Simulation summary

orthorhombic Cu2GeS2Se (No. 44) by PET-OMAD-S (machine-learned potential) -> bulk modulus 77 GPa
hexagonal CaGaGeRh3 (No. 187) by DFT (PBEsol) -> bulk modulus 148 GPa
rhombohedral LaNi2Sn (No. 166) by SevenNet-l3i5 (machine-learned potential) -> bulk modulus 87 GPa
CoGeN2 (P63/mmc) by DFT (PBEsol) -> bulk modulus 208 GPa
monoclinic PbSe6TeZr (No. 8) by MACE-MPA-0 (machine-learned potential) -> bulk modulus 14 GPa
CaZnAl2 (R-3m) by PET-OMAD-S (machine-learned potential) -> bulk modulus 45 GPa
monoclinic BaNbO6Ta (No. 8) by MACE-MPA-0 (machine-learned potential) -> bulk modulus 81 GPa
orthorhombic AlBGa3Sb5 (No. 44) by PET-MAD-S 1.6 (machine-learned potential) -> bulk modulus 57 GPa
α-cristobalite O2Si (No. 92) by DFT (PBEsol) -> bulk modulus 14 GPa; vs experiment: bulk modulus 16.4 GPa (α-cristobalite, 298 K, adiabatic, Voigt-Reuss-Hill average)
monoclinic Al2GaIn3N6 (No. 12) by DFT (r2SCAN) -> bulk modulus 219 GPa
tetragonal C2NZr3 (No. 139) by SevenNet-l3i5 (machine-learned potential) -> bulk modulus 236 GPa
rhombohedral AgIn2Sc3Se8 (No. 160) by MACE-MPA-0 (machine-learned potential) -> bulk modulus 51 GPa
cubic AlAsO4 (No. 216) by BLYP -> bulk modulus 99 GPa; vs experiment: AlAsO4 (low-quartz type, P3121): bulk modulus 36 GPa (single crystal, single-crystal X-ray diffraction in diamond-anvil cell)
hexagonal CdLaZn (No. 194) by HISS -> bulk modulus 44 GPa
orthorhombic OSe2Zn3 (No. 36) by DFT (PBEsol) -> bulk modulus 84 GPa
monoclinic AlCoSi (No. 11) by HSE03 -> bulk modulus 157 GPa
tetragonal AsCl5Fr2 (No. 107) by PET-MAD-S 1.6 (machine-learned potential) -> bulk modulus 15 GPa
tetragonal AlGa2Rh3 (No. 123) by DFT (r2SCAN) -> bulk modulus 212 GPa
hexagonal CuLuO2 (No. 194) by SevenNet-l3i5 (machine-learned potential) -> bulk modulus 116 GPa
HfThF8 (I-4m2) by CAM-B3LYP+SOC -> bulk modulus 63 GPa
monoclinic ordered CuGaS0.5Se1.5 (No. 5) by SevenNet-0 (machine-learned potential) -> bulk modulus 61 GPa
Ca2Rh3Co2B4 (Fmmm) by DFT (PBEsol) -> bulk modulus 172 GPa
tetragonal CaCo2GeP (No. 107) by MACE-MPA-0 (machine-learned potential) -> bulk modulus 104 GPa
rhombohedral AlBiO6Zn2 (No. 146) by DFT (PBEsol) -> bulk modulus 158 GPa